Computed values

At the DFT (PBE) level, HfO8Zr3 (space group I-42m) ((001) plane strained biaxially by +2.25%, remaining dimensions unchanged) (remark: doubtful) shows a shortest distance from Hf to its first shell of neighbours of 2.102 Å and a longest distance from Hf to its first shell of neighbours of 2.102 Å.
According to DFT (PBE), NaCl-type cupric oxide (external pressure of 16 GPa) has a volume of 8.9 Å³ per atom. Experiment gives CuO (C2/c) at ambient pressure a volume of 10.11 Å³/atom (diffraction).